ordered Ba0.5Sr0.5F2 (#123); r²SCAN, Reuss's bound at 300 K; B_R (300 K, r2SCAN) 61.6 GPa
takedaite (Ca3(BO3)2); r²SCAN, Reuss's bound at 300 K; B_R (300 K, r2SCAN) 79.1 GPa
ordered Hf0.5Zr0.5Cu (#99); r²SCAN, Reuss's bound at 300 K; B_R (300 K, r2SCAN) 123.9 GPa
Al2Ta6O11 (#164); r²SCAN, Reuss's bound at 300 K; B_R (300 K, r2SCAN) 215.8 GPa
HfTaNi (#127); r²SCAN, Reuss's bound at 300 K; B_R (300 K, r2SCAN) 173.9 GPa
cubic BaF2 (Fm-3m); r²SCAN, Reuss's bound at 300 K; B_R (300 K, r2SCAN) 56.6 GPa [experimental value: bulk modulus 58.12 GPa (298 K, ultrasonic pulse superposition)]
spinel MgGa2O4; r²SCAN, Reuss's bound at 300 K; B_R (300 K, r2SCAN) 178.7 GPa [experimental value: bulk modulus 192 GPa (spinel, single crystal, 298 K, derived from measured elastic stiffnesses)]
YThB5 (#14); r²SCAN, Reuss's bound at 300 K; B_R (300 K, r2SCAN) 135.7 GPa
Ba3GaN3 (#176); r²SCAN, Reuss's bound at 300 K; B_R (300 K, r2SCAN) 39.1 GPa
Li2CuP (F-43m); r²SCAN+rVV10, Reuss's bound at 300 K; B_R (300 K, r2SCAN) 70.7 GPa
downeyite (SeO2); r²SCAN+rVV10, Reuss's bound at 300 K; B_R (300 K, r2SCAN) 23.5 GPa
Al7BN8 (#8); r²SCAN, Reuss's bound at 300 K; B_R (300 K, r2SCAN) 214.1 GPa
Ca3Ga4O9 (#35); r²SCAN, Reuss's bound at 300 K; B_R (300 K, r2SCAN) 99.4 GPa
rocksalt NaF (#225); r²SCAN, Reuss's bound at 300 K; B_R (300 K, r2SCAN) 47.5 GPa [experimental value: bulk modulus 46.5 GPa (rocksalt, 293 K)]
Ca2Al3O6 (#217); r²SCAN, Reuss's bound at 300 K; B_R (300 K, r2SCAN) 50.9 GPa
rocksalt CaO (#225); r²SCAN, Reuss's bound at 300 K; B_R (300 K, r2SCAN) 111.1 GPa [experimental value: bulk modulus 105.9 GPa (polycrystal, 298 K, adiabatic)]
GaSbO4 (Cmmm); r²SCAN, Reuss's bound at 300 K; B_R (300 K, r2SCAN) 189.1 GPa
Ga3Si6P3N16 (#1); r²SCAN, Reuss's bound at 300 K; B_R (300 K, r2SCAN) 216.1 GPa
La3Se4 (I-43d); r²SCAN, Reuss's bound at 300 K; B_R (300 K, r2SCAN) 62.4 GPa
PtTiO4 (I41md); r²SCAN, Reuss's bound at 300 K; B_R (300 K, r2SCAN) 236.2 GPa
Cu3In (#194); r²SCAN, Reuss's bound at 300 K; B_R (300 K, r2SCAN) 112.8 GPa
ScSbO4 (#109); r²SCAN, Reuss's bound at 300 K; B_R (300 K, r2SCAN) 184.2 GPa
Mg2SiO4 (#148); r²SCAN, Reuss's bound at 300 K; B_R (300 K, r2SCAN) 113.3 GPa [experimental value: Mg2SiO4 (olivine, Pnma): bulk modulus 129 GPa (298 K)]
post-perovskite CaSnO3; r²SCAN, Reuss's bound at 300 K; B_R (300 K, r2SCAN) 140.4 GPa [experimental value: CaSnO3 (GdFeO3-type perovskite, Pnma): bulk modulus 163 GPa (isothermal, from high-pressure compression)]